AgPN2 [I-42d], at 16 GPa by DFT-r2SCAN → static dielectric constant 10.0
Hg2Cd3S3Te2 [R3m] by DFT-r2SCAN → formation energy -0.48 eV per atom
SnGeSi6 [Cm] by DFT-r2SCAN → volume 22.1 Å³ per atom
As3In5PSb [R3m, rhombohedral] by vdW-DF3-opt2 → volume 29.6 Å³ per atom
C3NbSi2 [I-4m2, tetragonal] by PBEsol+DMFT → largest lasting moment of a d shell in the paramagnet 0.177 μB, largest instantaneous moment of a d shell 1.649 μB, mass enhancement of the quasiparticles 1.105
Ge2LaRu2 [I4/mmm, tetragonal] by DFT-HSE06 → density of states within about 0.2 eV of the Fermi level 0.307 states/eV per atom
AlBiTeZn [R3m, rhombohedral] by OFR2 → hole mass (harmonic mean over directions) 0.089 m_e
vanadium dioxide(R) by HSEsol → density of states within about 0.4 eV of the Fermi level 0.043 states/eV per atom, spin polarisation near the Fermi level 99.75 %
GeSbSe3 [R-3, rhombohedral] by HSE06+D3(BJ) → volume 25.2 Å³ per atom
D1a Ni4W, [100] axis strained uniaxially by +2% by DFT-PBEsol (remark: without LO-TO splitting) → highest zone-center phonon 270 cm⁻¹
ordered MgS0.2Se0.8 [Immm, orthorhombic] by r2SCAN-L → formation energy -1.41 eV per atom
GeHfO8Pb2 [Cmm2, orthorhombic] by PET-OMAD-S (machine-learned potential) → bulk modulus 171 GPa
Pt2ZnCu5 [I4/mmm] by SOGGA → volume 12.4 Å³ per atom
MoS3TeV [P3m1, trigonal] by HSE06+D3(BJ) → magnetic moment 0.17 μB per atom
molybdenum borocarbide [Amm2, orthorhombic] by DFT-HSE06 → volume 9.9 Å³ per atom
WMoRu2 [Cmmm], on the lattice of WMoPt2 by MS2 → density of states within about 0.2 eV of the Fermi level 1.177 states/eV per atom, mean Fermi velocity 4.444 10⁵ m/s
chalcopyrite-type CuN2P, [001] axis strained uniaxially by -3.6% by DFT-PBEsol → energy relative to the unstrained cell 8.129 meV/atom, uniaxial stress, positive in tension -7.313 GPa
ordered Sr0.5Ca0.5O [P-4m2, tetragonal] by AM05 → volume 19.5 Å³ per atom
Ba3MoO6 [C2/m], +0.75% biaxial strain in the (001) plane by r2SCAN+D3(BJ)-ATM → mean electronic relative permittivity 4.460, long-wavelength refractive index (mean over directions) 2.112
W2NbCN2 [Imm2] by DFT-PBEsol → lowest optical phonon at the zone centre (negative if imaginary) 97.77 cm⁻¹, electron-phonon coupling constant λ 0.428, electrons' mean free path at 300 K 6.217 nm
ordered Sr0.75Ca1.25As [C2, monoclinic], applied [010]–[001] shear of +2.25% by DFT-r2SCAN → energy relative to the unstrained cell 0.610 meV/atom, shear stress 0.459 GPa
BIn2Sb3 [P3m1, trigonal] by PET-MAD-S 1.6+D3(BJ) (machine-learned potential) → shear modulus (Hill average) 23.19 GPa, Young's modulus (Hill average) 60.38 GPa, elastic constant C11 74.58 GPa, elastic constant C12 30.32 GPa, elastic constant C13 34.97 GPa, elastic constant C33 119.1 GPa
CaIrLa [P3m1, trigonal] by DFT-HSE06 → density of states within about 0.2 eV of the Fermi level 0.373 states/eV per atom, mean Fermi velocity 3.526 10⁵ m/s, shear modulus (Hill average) 10.98 GPa, Young's modulus (Hill average) 29.09 GPa, elastic constant C11 62.07 GPa, elastic constant C12 22.00 GPa
BaNi2P2 [I4/mmm, tetragonal], at a pressure of 4.5 GPa by DFT-HSE06 → theoretical band gap 0.00 eV; vs experiment: BaNi2P2 (I4/mmm) at ambient pressure: band gap = 0 eV (a metal, no gap)